Task: estimate the LDA result for MnFePt6 in P4/mmm, #123 (remark: doubtful).
Answer: density of states within about 0.2 eV of the Fermi level 0.850 states/eV per atom

Q: What does LDA give for Sr3GaNbO7 in I4mm, #107 (+2% biaxial (001) strain at constant perpendicular cell length)?
A: The computed band gap is 0.47 eV.

Q: What does PET-OMAD-S (machine-learned potential) give for Hg2Cd2SeSTe2 in Pmm2?
A: The bulk modulus is 46 GPa.

Q: What does SCAN give for HfTiCSi in Pmn21, #31 (under biaxial strain of +1.2% in the (001) plane)?
A: The volume is 14.5 Å³ per atom.

Task: estimate the PET-OMAD-S+D3(BJ) (machine-learned potential) result for ordered InSe0.5S0.5 in P-3m1, #164.
Answer: formation energy -0.50 eV per atom

Task: estimate the HSE06 result for Mo4GaSe8 in F-43m.
Answer: computed band gap 0.00 eV

Task: estimate the rigid-ion Morse (force field) result for ordered Mg0.5Zn0.5O in I41/amd, #141.
Answer: volume 9.3 Å³ per atom

Task: estimate the PET-OMat-S (machine-learned potential) result for an atomically thin sheet of WSe2 (biaxial strain ε∥ = +3%).
Answer: lowest optical phonon at the zone centre (negative if imaginary) 163.2 cm⁻¹

Q: What does HSE06@PBE give for an atomically thin sheet of BiSbTe3 (biaxial strain ε∥ = +2%) (remark: doubtful)?
A: The electron affinity is 4.45 eV.

Q: What does MACE-MPA-0 (machine-learned potential) give for Ge2BiSb3Te8 in C222?
A: The lowest optical phonon at the zone centre (negative if imaginary) is -87.29 cm⁻¹.

Task: estimate the WC result for InScN2 in P3m1.
Answer: mean electron effective mass 0.20 electron masses

Q: What does r²SCAN give for Ni4OF6 in P63mc, #186?
A: The net magnetic moment is 0.00 μB per atom.

Q: What does PBE give for Ge3ZrHf2O9 in P4/mmm, #123 (remark: doubtful: it includes the strain energy of another functional's geometry)?
A: The formation energy is -2.16 eV per atom.

Task: estimate the PBEsol result for Sc2In3AlN6 in Pm, #6.
Answer: mean electron effective mass 0.42 electron masses

Task: estimate the MACE-MPA-0+D3(BJ) (machine-learned potential) result for Li2TaNbO6 in C2/m, #12.
Answer: highest zone-centre vibration of the computed cell 755.0 cm⁻¹ and energy relative to the C2 order -0.172 meV/atom

Task: estimate the SevenNet-0 (machine-learned potential) result for Ge6Si5C in P3m1, #156 (under biaxial strain of -0.8% in the (11-20) plane).
Answer: energy relative to the unstrained cell 1.041 meV/atom and mean in-plane stress, positive in tension -1.022 GPa

Task: estimate the r²SCAN result for Zr2V3W4Mo in Cmm2, #35 (ε_[010] = +3%, uniaxial).
Answer: longest distance from V to its first shell of neighbours 3.152 Å and mean transverse strain -0.849 %

Q: What does PBE give for Ge7Si5 in P3m1, #156 (+3% biaxial (10-10) strain at constant perpendicular cell length)?
A: The energy relative to the unstrained cell is 21.17 meV/atom and the mean in-plane stress, positive in tension is 4.725 GPa.

Q: What does MACE-MPA-0 (machine-learned potential) give for LiBiO3 in R-3c, #167?
A: The volume is 12.5 Å³ per atom.

Task: estimate the r²SCAN result for TlFeZrF7 in Cmcm, #63.
Answer: largest spin moment on one atom 3.730 μB

Task: estimate the PBEsol result for CaGe2 in P6/mmm.
Answer: formation energy -0.42 eV per atom

Task: estimate the CHGNet 0.3.0 (machine-learned potential) result for thiospinel CuCo2S4 (under 5 GPa).
Answer: volume 14.6 Å³ per atom
When CuCo2S4 (Fd-3m) at ambient pressure is measured, the volume is 15.14 Å³/atom (diffraction).

Task: estimate the PBE result for In2GaAlO6 in R3, #146.
Answer: formation energy -1.92 eV per atom

Q: What does PBEsol give for NaLiHfMoO6 in R3, #146?
A: The formation energy is -2.53 eV per atom.